First-principles data

| compound | symmetry | functional | remark | result | lab value |
|---|---|---|---|---|---|
| TbPtGe | Pnma, orthorhombic | r2SCAN meta-GGA | - | germanium electric field gradient (Vzz) 6.87 ×10²¹ V/m²; EFG asymmetry parameter η at the Ge site 0.11; unsigned quadrupole coupling constant (QCC) of Ge 32.6 MHz; highest Ge NQR frequency 5.42 MHz | - |
| BaTi6O11 | Cmc21, orthorhombic | r²SCAN+U | - | electron effective mass along [010] 1.2 m_e; electron mass parallel to the a-axis 4.3 m_e; me* along c 31 m_e | - |
| C12H32N2O20P4Sn6 | P-1, triclinic | r²SCAN+rVV10 | - | O 2p orbital occupancy per atom 5.0; band center ε_2p − E_VBM of occupied O states -3.79 eV | - |
| ZrCo2Si2 | I4/mmm, tetragonal | r2SCAN meta-GGA | metallic, and in good metals electrons carry most of the heat | κel at 300 K from the Wiedemann–Franz relation 60 W/m-K; bulk-to-shear modulus ratio 1.60; longitudinal sound velocity 7.43 km s⁻¹; shear-wave speed cs 4.34 km s⁻¹; mean acoustic wave velocity 4.81 km s⁻¹; Debye temperature 605 K; minimum lattice thermal conductivity 1.6 W/m-K | - |
| PuTcB4 | Pbam, orthorhombic | r2SCAN meta-GGA | - | smallest boron–boron separation d_min 1.73 Å; shortest Tc–B distance 2.30 Å; shortest Pu–B distance 2.67 Å | - |
| CsRuV2O8 | C2/m, monoclinic | r2SCAN meta-GGA | - | average Bader charge of Cs 0.92 e; average Bader charge of Ru 2.28 e; average Bader charge of V 2.26 e; average Bader charge of O -0.96 e | - |
| CaAg2NpCl8 | P2/m, monoclinic | r²SCAN+rVV10 | - | hole effective mass along b 1.1 m_e; m*h (3° off [101]) 3.0 m_e | - |
| ScCoSn4 | I4/mcm, tetragonal | r2SCAN meta-GGA | - | formation energy -0.12 eV atom⁻¹ | - |
| PrZn2Al2 | I4/mmm, tetragonal | r2SCAN meta-GGA | - | V/N 19.2 Å^3/atom | volume = 19.64 Å³/atom (diffraction) |
| La2Au5Zn3 | Ibam, orthorhombic | r2SCAN meta-GGA | - | Zn 3d orbital occupancy per atom 10; mean energy of the filled zinc 3d states measured from the Fermi level -7.56 eV | - |
| KSbO3 | R-3 | r2SCAN meta-GGA | - | unsigned quadrupole coupling constant (QCC) of Sb 27.2 MHz; highest Sb NQR frequency 8.15 MHz; oxygen electric field gradient (Vzz) 8.99 ×10²¹ V/m²; EFG asymmetry parameter η at the O site 0.84; unsigned quadrupole coupling constant (QCC) of O 5.57 MHz; highest O NQR frequency 1.51 MHz | - |
| NiPdNpO6 | P-31c, trigonal | r²SCAN+U | - | hull distance 55 meV per atom; crystallographic density Dx 7.96 g/cm^3; ΔHf (incl. SOC) -1.829 eV atom⁻¹ | - |